Computed values

HSEsol predicts that IrSbTe (space group P21/c, no. 14) has a calculated minimum vertical band gap of 0.998 eV. HSE06 hybrid DFT gives GaAl3P2As2 (space group Cmm2) a calculated minimum vertical band gap of 1.941 eV. DFT-LDA predicts that CaSnCl4 (space group C2/m) (+3.6% biaxial strain in the (100) plane) has a calculated minimum vertical band gap of 2.800 eV. rev-vdW-DF2 predicts that SiSe2 (silicon(IV) selenide) (space group Ibam, no. 72) (uniaxial strain ∥ [100]: +1.5%) (remark: doubtful: it relaxed to a cell whose proportions differ from the given one's by over 8%) has a calculated minimum vertical band gap of 1.625 eV. HSE06+D3(BJ) gives BiSF (space group P3m1, no. 156) a calculated minimum vertical band gap of 2.217 eV. HSE06 hybrid DFT predicts that Pb6Sn4Se4TeS5 (space group Pm, no. 6) has a calculated minimum vertical band gap of 0.651 eV. HSE12 predicts that B3P2As (space group P3m1, no. 156) has a calculated minimum vertical band gap of 3.805 eV and a hole effective mass m_h* harmonically averaged over directions of 0.258 m₀. HSE06 hybrid DFT gives MgZn5S6 (space group C222, no. 21) (uniaxial ε_[001] = -3%, ε_⊥ = 0) a calculated minimum vertical band gap of 3.614 eV, a hole effective mass m_h* harmonically averaged over directions of 0.490 m₀ and an optical transition energy (median) of 7.723 eV. rev-vdW-DF2 predicts that VAsO5 (vanadium(V) oxide arsenate) (space group P4/nmm, no. 129) (keeping the VPO5 lattice) has a calculated minimum vertical band gap of 2.076 eV. LC-ωPBE gives PbCd3S4 (space group Pm, no. 6) (+1.5% (001) biaxial strain) a calculated minimum vertical band gap of 7.159 eV. DFT (PBEsol) predicts that BaPb2Te3 (space group P-3m1, no. 164) (+0.5% (0001) biaxial strain) has a calculated minimum vertical band gap of 1.130 eV. TASK gives α-cadmium diphosphide (P = 2 GPa) a calculated minimum vertical band gap of 2.474 eV. Measurements on CdP2 (P43212) at ambient pressure find a band gap of 2.02 eV (single crystal, 293 K). rev-vdW-DF2 gives Se (elemental selenium) (space group C2221, no. 20) a calculated minimum vertical band gap of 1.247 eV. In experiments on Se (P3221), the smallest direct gap is 1.95 eV (at an unstated temperature). QSGW gives NaCuBrI (space group P3m1, no. 156) a calculated minimum vertical band gap of 4.315 eV. HISS+SOC gives CdHg4SeTe4 (space group Imm2, no. 44) a calculated minimum vertical band gap of 0.203 eV. GW (G₀W₀@r2SCAN) gives Fe2As2N3Br3 (space group P1) a calculated minimum vertical band gap of 1.292 eV. HSE06 hybrid DFT gives PbMgSeTe (space group P2/m) a calculated minimum vertical band gap of 0.873 eV. r2SCAN meta-GGA gives Ta2O5 (ditantalum pentoxide) (space group C2/m, no. 12) (uniaxial ε_[001] = +2.4%, ε_⊥ = 0) (remark: doubtful: it relaxed to a cell whose proportions differ from the given one's by over 8%) a calculated minimum vertical band gap of 3.760 eV. When unstrained Ta2O5 (Amm2) is measured, the band gap is 4.0 eV (powder, diffuse reflectance). HSE06 hybrid DFT predicts that RuAsS (space group P21, no. 4) (keeping the RuAsSe lattice) has a calculated minimum vertical band gap of 1.924 eV. HSE06 hybrid DFT predicts that MgLiCuSnSTe3 (space group P1, no. 1) has a calculated minimum vertical band gap of 1.445 eV and an optical transition energy (median) of 5.290 eV. HSEsol gives 2H-WSSe a calculated minimum vertical band gap of 2.136 eV. Measurements on WSSe (alloy, P63/mmc) find an optical gap of 1.77 eV (1 layer, micro-photoluminescence peak). WC predicts that Si2CN4 (space group Aea2, no. 41) has a calculated minimum vertical band gap of 4.306 eV. HSE06 hybrid DFT predicts that Mg2CuAlSe4 (space group I-42m, no. 121) has a calculated minimum vertical band gap of 2.746 eV and a hole effective mass m_h* harmonically averaged over directions of 0.797 m₀. HSE06 hybrid DFT gives IrAsF6 (space group R-3) a calculated minimum vertical band gap of 3.642 eV and a hole effective mass m_h* harmonically averaged over directions of 2.857 m₀.